| crystal | symmetry | system | functional | remark | result | measured |
|---|---|---|---|---|---|---|
| tetragonal SrHfO$_{3}$ | P4/mbm, No. 127 | - | DFT (PBE) | - | computed energy gap 3.7 eV | SrHfO3 (cubic perovskite, Pm-3m): band gap 6.1 eV |
| TaS2 | - | sheet | DFT (PBEsol) | without LO-TO splitting | highest-frequency Γ mode without LO–TO splitting 394 1/cm | - |
| orthorhombic BeSnCTe | I2$_{1}$2$_{1}$2$_{1}$, No. 24 | - | r2SCAN meta-GGA | - | lattice parameter a 5.162 Å; cell parameter along the b axis 5.219 Å; c-axis lattice parameter 11.54 Å; crystallographic density D$_{x}$ 5.712 g/cm^3; average nearest-neighbor distance 2.160 Å; minimum first-shell coordination distance d$_{min}$ of Te 2.670 Å | - |
| trigonal TaMoS$_{3}$Se | P3m1, No. 156 | (0001) in-plane biaxial strain of -0.5% | rev-vdW-DF2 | - | cell volume per atom 19 Å3/atom | - |
| ordered AlTe0.25Se0.25S0.5 | P3m1 | at 3 gigapascals | GW (G₀W₀@PBE) | - | computed min. direct gap 2.255 eV | - |
| WMoSe4 | Pmmn | - | DFT (PBE) | - | orientationally averaged effective hole mass (harmonic average) 0.852 m_e | - |
| B1 MgSe | - | - | DFT (PBE) | - | lattice parameter a 5.508 Å; crystallographic density D$_{x}$ 4.104 g/cm^3; average nearest-neighbor distance 2.754 Å; minimum first-shell coordination distance d$_{min}$ of Se 2.754 Å; distance from selenium to the furthest atom in its first coordination sphere 2.754 Å | a = 5.45 Å (rock-salt, 298 K), density 4.21 g/cm³ (rock salt) |
| hexagonal Ni$_{7}$AuIn$_{4}$ | P$\bar{6}$m2, No. 187 | at p = 16 GPa | DFT (PBEsol) | - | lattice parameter a 4.211 Å; c-axis lattice parameter 10.19 Å; crystallographic density D$_{x}$ 11.32 g/cm^3; average nearest-neighbor distance 2.450 Å; minimum first-shell coordination distance d$_{min}$ of Ni 2.431 Å; distance from nickel to the furthest atom in its first coordination sphere 2.786 Å | - |
| cubic CsPbF$_{3}$ | Pm$\bar{3}$m, No. 221 | - | DFT (PBE) | - | orientationally averaged effective hole mass (harmonic average) 0.364 m_e | - |
| TaW3S6Te2 | P3m1 | - | rev-vdW-DF2 | doubtful | DOS within ~0.4 eV of E$_{F}$ 0.237 states/eV per atom | - |
| cubic Li$_{2}$RhGa | F$\bar{4}$3m, No. 216 | (001) in-plane biaxial strain of -1.5% | DFT (PBEsol) | - | cell volume per atom 13 Å3/atom | unstrained Li2RhGa (F-43m): volume 13.72 Å³/atom (diffraction) |
| Ag2CuAl | P-6m2 | at 4 GPa | DFT (PBE) | - | DOS within ~0.2 eV of E$_{F}$ 0.209 states/eV per atom | - |
| VZrSe$_{4}$ | - | 2D slab | PBE+rVV10L | - | computed energy gap 0.0 eV | - |
| rock salt NaBr | - | - | PET-OMat-S (machine-learned potential) | without LO-TO splitting | highest-frequency Γ mode without LO–TO splitting 122 1/cm | NaBr (Fm-3m): highest zone-centre phonon 135 cm⁻¹ (film, far-infrared transmission) |
| rhombohedral Y$_{2}$ZnO$_{4}$ | R3m, No. 160 | - | DFT (PBE) | - | cell volume per atom 15 Å3/atom | - |
| orthorhombic In$_{2}$GaSb$_{3}$ | Imm2, No. 44 | - | DFT-LDA | doubtful | Voigt–Reuss–Hill shear modulus 23.45 GPa; E$_{VRH}$ 60.70 GPa; polycrystalline Poisson's ratio ν (Hill average) 0.294; theoretical Vickers hardness (H$_{v}$, empirical model) 3.541 GPa; polycrystalline longitudinal elastic wave velocity v$_{l}$ 3.720 km s⁻¹; polycrystalline transverse sound velocity 2.008 km s⁻¹ | - |
| trigonal InGaSb$_{2}$ | P3m1, No. 156 | +2% (0001) biaxial strain, out-of-plane dimension fixed | DFT (PBEsol) | without LO-TO splitting | highest-frequency Γ mode without LO–TO splitting 199 1/cm | - |
| trigonal TiCoNi$_{2}$Al$_{2}$ | P3m1, No. 156 | (0001) in-plane biaxial strain of +2% | DFT (PBE) | - | cell volume per atom 13 Å3/atom | - |
| orthorhombic SrCaHf$_{2}$O$_{6}$ | Pmm2, No. 25 | - | DFT (PBEsol) | - | E$_{form}$ -3.4 eV per atom | - |
| monoclinic HfSnTi$_{2}$O$_{8}$ | P2, No. 3 | - | MACE-MPA-0 (machine-learned potential) | - | Voigt–Reuss–Hill shear modulus 49.00 GPa; E$_{VRH}$ 133.8 GPa; polycrystalline Poisson's ratio ν (Hill average) 0.365; polycrystalline longitudinal elastic wave velocity v$_{l}$ 6.440 km s⁻¹; polycrystalline transverse sound velocity 2.969 km s⁻¹; elastic-constant Debye temperature T$_{D}$ 423.9 K | - |
| In2AlAs3 | I-4m2 | -2.4% biaxial strain in the (110) plane | HSE06@PBE | - | computed energy gap 0.8 eV | - |
| orthorhombic MgCoAu | Amm2, No. 38 | - | SevenNet-0 (machine-learned potential) | - | cell volume per atom 16 Å3/atom | - |
| orthorhombic InGa$_{3}$As$_{4}$ | Amm2, No. 38 | (001) in-plane biaxial strain of +4.5% | DFT-LDA | - | energy difference ΔE with respect to the unstrained lattice 27.75 meV/atom; average in-plane stress (σ$_{xx}$ + σ$_{yy}$)/2 (tensile > 0) 3.996 GPa | - |
| orthorhombic Co$_{2}$PtPd | Pmmm, No. 47 | FM | DFT (PBE) | - | lattice parameter a 2.679 Å; cell parameter along the b axis 3.732 Å; c-axis lattice parameter 5.362 Å; crystallographic density D$_{x}$ 12.99 g/cm^3; average nearest-neighbor distance 2.651 Å | - |